DFT results

[GGA-PBEsol] MoP in Pnma: bulk modulus = 222 GPa; vs observed: MoP (WC-type hexagonal, P-6m2): bulk modulus 213 GPa (powder, 300 K, high-pressure synchrotron XRD)
[PET-OMAD-S (machine-learned potential)] Ag3Au5Sn in Imm2: bulk modulus = 125 GPa
[GGA-PBEsol] Pt4Cu3 in I4/mmm: bulk modulus = 233 GPa
[GGA-PBEsol] Pt5PdGe2Si in Amm2: bulk modulus = 218 GPa